DFT results

| formula | space group | system | theory | formation energy [eV/atom] | experiment |
|---|---|---|---|---|---|
| CsLi₄Cl₅ | F-43m, no. 216 | - | PBE | -1.80 | - |
| lithium sulfide | P6₃/mmc, no. 194 | - | HSE06 | -1.32 | Li2S (Fm-3m): formation enthalpy = -440 kJ/mol (298 K, thermochemical tables) |
| Mg₄VO₅ | I4/mmm, no. 139 | - | r²SCAN | -2.81 | - |
| RbBa2CuC6 | P-6m2 | - | HSE06 | 0.25 | - |
| PdPtAg₂Cd₄ | P4/mmm, no. 123 | - | r2SCAN+rVV10 | -0.26 | - |
| orthorhombic caesium molybdate | - | - | r2SCANh | -2.27 | formation enthalpy = -1514.6 kJ/mol |
| Sr2PbO4-type cadmium stannate | - | - | PBE | -1.30 | - |
| La3Pd4Ge4 | Immm | - | PBEsol | -0.94 | - |
| Ni₇O₈ | Cmmm, no. 65 | - | r2SCAN+U | -1.11 | - |
| Ti2NbGa | F-43m | - | PBE | -0.11 | - |
| SrEu(SO₃)₂ | Pm, no. 6 | - | r2SCAN+rVV10 | -2.38 | - |
| BaSi₂As₂ | P4₂mc, no. 105 | - | r2SCAN+rVV10 | -0.66 | - |
| Sc₂Co₈Ni₁₃B₆ | Fm-3m, no. 225 | - | PBEsol | -0.35 | - |
| TlLa₂CuO₆ | P2₁/c, no. 14 | - | r²SCAN | -2.18 | - |
| Cs₃Mo₅S₁₀Br₃ | Pmn2₁, no. 31 | - | r2SCAN+rVV10 | -1.25 | - |
| NbRuB | Pmma | - | r²SCAN | -0.63 | - |
| PbSnSeS | P21/m | - | r2SCAN+rVV10 | -0.56 | - |
| Rb₄MnSeCl₄ | P3m1, no. 156 | - | r2SCAN+rVV10 | -1.96 | - |
| FeNbV₂O₈ | Cmmm, no. 65 | - | r2SCAN+U | -2.44 | - |
| CsBaCl₃ | Imma, no. 74 | - | PBE | -2.36 | - |
| EuTeS₃ | R3c, no. 161 | - | r2SCAN+rVV10 | -0.95 | - |
| Pt₂HfO₆ | P-31m, no. 162 | - | r2SCAN+rVV10 | -1.66 | - |
| Os₃Sb₂As₄ | P2₁/c, no. 14 | no spin | r²SCAN | -0.17 | - |
| YFeCoH₆ | R3m, no. 160 | - | r²SCAN | -0.25 | - |